Simulation summary

| compound | space group | case | functional | remark | result | measured |
|---|---|---|---|---|---|---|
| WMoP3As | Cm | neutral point defect As_Mo, supercell size: 36 atoms, reference: pure elements | DFT (r2SCAN) | doubtful: it includes the strain energy of another functional's geometry | energy of formation 4.2 eV | - |
| MgAl4HfN6 | Cm | - | hybrid DFT (HSE06) | - | calculated band gap Eg 4.9 eV | - |
| CdZn5S3Se3 | P3m1 | - | DFT (r2SCAN) | - | calculated largest energy gap near the Fermi level 1.340 eV; calculated energy gap between occupied and unoccupied states 1.340 eV | - |
| MnP-type nickel germanide | - | - | DFT (PBE) | - | unit-cell edge length a 5.400 Å; length of lattice vector b 3.479 Å; unit-cell edge length c 5.849 Å; density ρ 7.938 g/cm^3; mean nearest-neighbour (NN) spacing 2.355 Å; average distance from Ge to its 6 nearest neighbors 2.441 Å | a = 5.4, b = 3.45, c = 5.85 Å (powder, X-ray diffraction, on the paper's own axes) |
| lithium tantalate (010) | Cmcm | 11.3 Å slab | DFT (PBEsol) | - | electron work function 5.4 eV | - |
| In3GaSe4 | P3m1 | neutral point defect v_Ga, 32-atom supercell | PBE+D3 | doubtful: the moment doesn't fit the electron count, so bands are partly filled on this k-mesh | total spin moment ms of the cell 0.759 μB; largest local magnetic moment (spin contribution) 0.110 μB | - |
| MgInPO5 | P21/c | - | HSE06@PBE | - | calculated band gap Eg 4.6 eV | - |
| anatase hafnia | - | - | DFT (PBE) | - | formation enthalpy -3.5 eV atom⁻¹ | HfO2 (monoclinic, P21/c): formation enthalpy -3.861 eV/atom (298 K, combustion calorimetry) |
| TaNbB2 (010) | Amm2 | 8.2 Å slab | DFT (LDA) | - | electronic DOS in a window of about ±0.2 eV centered on the Fermi energy 0.593 states/eV per atom | - |
| B3P2N | Cmcm | nanosheet, 1-layer slab | DFT (r2SCAN) | - | CBM depth below vacuum 3.3 eV | - |
| LiCa4GaAs4 | Cm | neutral point defect Li_i, supercell size: 30 atoms, reference: pure elements | PET-OMat-S (machine-learned potential) | - | energy of formation -0.5 eV | - |
| WSiC2 | P63mc | - | DFT (PBE) | - | formation enthalpy 0.3 eV atom⁻¹ | - |
| Sn3Si5 | R3m | point defect In_Sn (site 1 of 3), 1 in every 12 substituted | DFT (r2SCAN) | - | electronic DOS in a window of about ±0.4 eV centered on the Fermi energy 0.101 states/eV per atom | - |
| HgZnSSe (11-20) | P3m1 | 4.0 Å slab | HSEsol | - | calculated band gap Eg 3.1 eV | - |
| MoRuAl4 (100) | Cmmm | 4.5 Å slab | PET-OMAD-S (machine-learned potential) | - | surface energy per unit area 1.9 J/m² | - |
| IrPd3 | P-3m1 | - | DFT (LDA) | - | mean atomic volume 14 Å³/atom | - |
| CuZnO2 | P3m1 | point defect Ga_Zn, 25% Ga-doped | DFT (r2SCAN) | - | unit-cell edge length a 3.207 Å; unit-cell edge length c 5.257 Å; mean distance between the dopant and its 4 nearest neighbours 1.873 Å; atomic volume change ΔΩ/Ω0 0.883 % | - |
| ScInN2 | P2/m | point defect C_N (site 3 of 4), 1 in every 12 substituted | r2SCAN0 | doubtful: the moment doesn't fit the electron count, so bands are partly filled on this k-mesh | calculated largest energy gap near the Fermi level 1.888 eV; calculated energy gap between occupied and unoccupied states 0.000 eV; total spin moment ms of the cell 0.750 μB; largest local magnetic moment (spin contribution) 0.256 μB | - |
| tellurium-I (10-11) | - | 11.6 Å slab | DFT (PBEsol) | - | electron work function 4.6 eV | Te (hexagonal, P3121): work function 4.95 eV |
| Ti2NbVO8 | P1 | neutral point defect H_i, 36-atom supercell | DFT (LDA) | doubtful: the moment doesn't fit the electron count, so bands are partly filled on this k-mesh | total spin moment ms of the cell 6.842 μB; largest local magnetic moment (spin contribution) 1.284 μB | - |
| Ga2Cu | Fm-3m | - | DFT (PBEsol) | - | formation enthalpy -0.1 eV atom⁻¹ | - |
| CdO | Fm-3m | neutral Cd interstitial, 32-atom cell, O-rich | SevenNet-l3i5 (machine-learned potential) | - | energy of formation 5.7 eV | - |
| thortveitite-type indium germanate (110) | C2/m | 16.0 Å slab | DFT (PBE) | - | ionization potential (IP) 7.4 eV | - |
| tetragonal tin monoxide | - | - | PBE+D3(BJ) | - | formation enthalpy -1.4 eV atom⁻¹ | formation enthalpy -285.8 kJ/mol (298 K) |
| Ca4Al6O13 | I-43m | neutral O vacancy (4-fold site), 46-atom cell, from the pure elements | DFT (PBE) | - | energy of formation 5.8 eV | - |
| Al6As5P (010) | Cm | 18.1 Å slab | DFT (r2SCAN) | - | ionization potential (IP) 5.7 eV | - |
| SrMg2N2 (11-20) | P-3m1 | 5.5 Å slab | PET-OMAD-S (machine-learned potential) | - | surface energy per unit area 1.5 J/m² | - |
| rock-salt HfC | Fm-3m | - | DFT (PBE) | doubtful: it includes the strain energy of another functional's geometry | formation enthalpy -1.0 eV atom⁻¹ | formation enthalpy -230.1 kJ/mol (298 K) |
| L12 TaCo3 | Pm-3m | - | DFT (PBE) | doubtful: it includes the strain energy of another functional's geometry | formation enthalpy -0.2 eV atom⁻¹ | - |
| rock-salt lead selenide (001) | Fm-3m | 9.3 Å slab | DFT (LDA) | - | calculated lowest direct bandgap 0.598 eV | bulk PbSe (rocksalt, Fm-3m): smallest direct gap 0.29 eV (300 K, direct) |
| Li2TaNbO6 | R-3 | - | HSE06@PBE | - | calculated lowest direct bandgap 4.854 eV | - |
| K4ZnP2 | R-3m | neutral P vacancy, under +1% of biaxial strain in the (0001) plane, 28-atom cell | DFT (PBE) | - | calculated energy gap between occupied and unoccupied states 0.000 eV | - |